Calculated properties

At the DFT (PBE) level, Cr1 Fe1 Ni2 P2 (P-62m, No. 189) ((0001)-plane biaxial strain: +1.5%) shows an atomic volume of 11.5 Å³ per atom.

As measured, unstrained Se1 Tl1 (I4/mcm) has a volume of 28.02 Å³/atom (diffraction). At the PET-OMAD-S (machine-learned potential) level, Se1 Tl1 (P63/mmc, No. 194) ((0001)-plane biaxial strain: +0.5%) shows an atomic volume of 32.4 Å³ per atom.

According to PET-OMat-S (machine-learned potential), wolframite-type ScTaO4 (ε_[100] = -1%, uniaxial) has an atomic volume of 11.9 Å³ per atom.

Experiment gives Ni3Se2 (R32) a volume of 15.21 Å³/atom (diffraction). According to PET-MAD-S 1.6 (machine-learned potential), rhombohedral Ni3Se2 (R32, No. 155) has an atomic volume of 14.9 Å³ per atom.